PET-OMat-S (machine-learned potential) gives HgTl2PbBr4 (C2/m) (-2.25% biaxial strain in the (010) plane) an energy difference ΔE with respect to the unstrained lattice of 2.398 meV/atom and a half-trace of the in-plane stress tensor (compression negative) of -0.471 GPa. Stillinger-Weber (force field) predicts that Hg2SeTe (I-42d) has a lowest optical phonon frequency at Γ (imaginary shown as negative) of 55.88 cm⁻¹. DFT (r2SCAN) predicts that hexagonal LiO (P63/mmc) (+3% shear strain between [0001] and [11-20]) has a lowest optical phonon frequency at Γ (imaginary shown as negative) of 134.6 cm⁻¹, an average electronic part of the relative permittivity of 2.879 and a static refractive index n(0) averaged over directions of 1.697. mBEEF predicts that InCu3 (P-6m2) (remark: doubtful) has a density of electronic states g(E) within roughly 0.2 eV on either side of the Fermi level of 0.242 states/eV per atom. DFT (r2SCAN) gives MgLiCuSnS4 (I-4, No. 82) a formation enthalpy of -0.99 eV/atom. vdW-DF2 predicts that SnSi7C8 (F-43m, No. 216) has a calculated minimum direct band gap of 1.896 eV. DFT (r2SCAN) predicts that GaAl3N3P (Cm) (+1.5% biaxial strain in the (010) plane) has a lowest optical phonon frequency at Γ (imaginary shown as negative) of 148.7 cm⁻¹. DFT (r2SCAN) predicts that the W-Mo compound W3Mo5 (Fmmm, No. 69) has a formation enthalpy of 0.00 eV/atom. DFT (r2SCAN) gives vanadium niobium tungsten carbide (VNbWC3) (I4mm, No. 107) (+0.5% uniaxial strain along [100]) (remark: without LO-TO splitting) a highest optical phonon frequency at Γ of 754 cm⁻¹. DFT (r2SCAN) predicts that Mg2Zn3S3Te2 (R3m, No. 160) (+2% uniaxial strain along [1-100]) has an energy difference ΔE with respect to the unstrained lattice of 2.095 meV/atom and a uniaxial stress σ (positive in tension) of 1.382 GPa. DFT-PBEsol predicts that the Nb-Pt-Ga compound NbPtGa (F-43m, No. 216) has a G_VRH of 72.11 GPa, a Hill Young's modulus E_H of 191.4 GPa, a single-crystal elastic constant C11 of 250.9 GPa, a single-crystal elastic constant C12 of 150.9 GPa and a single-crystal elastic constant C44 of 92.12 GPa. hybrid DFT (HSE06) gives ScSO (Cm) a calculated VBM–CBM gap of 2.84 eV. DFT (r2SCAN) gives the Li-Ag-Sn compound Li2AgSn (Fm-3m, No. 225) a volume per atom of 17.0 Å^3/atom. Measurements on it find a volume of 17.68 Å³/atom (diffraction). HSE12s predicts that CaScSeS (R3m, No. 160) (remark: without LO-TO splitting) has a highest optical phonon frequency at Γ of 301 cm⁻¹. DFT (r2SCAN) gives CsCl-type CoSi (Pm-3m) (+4.5% shear strain between [001] and [110]) a lowest optical phonon frequency at Γ (imaginary shown as negative) of 244.6 cm⁻¹. DFT-PBEsol gives calcium niobium nitride (Ca3NbN3) (Cmcm, No. 63) a formation enthalpy of -1.13 eV/atom.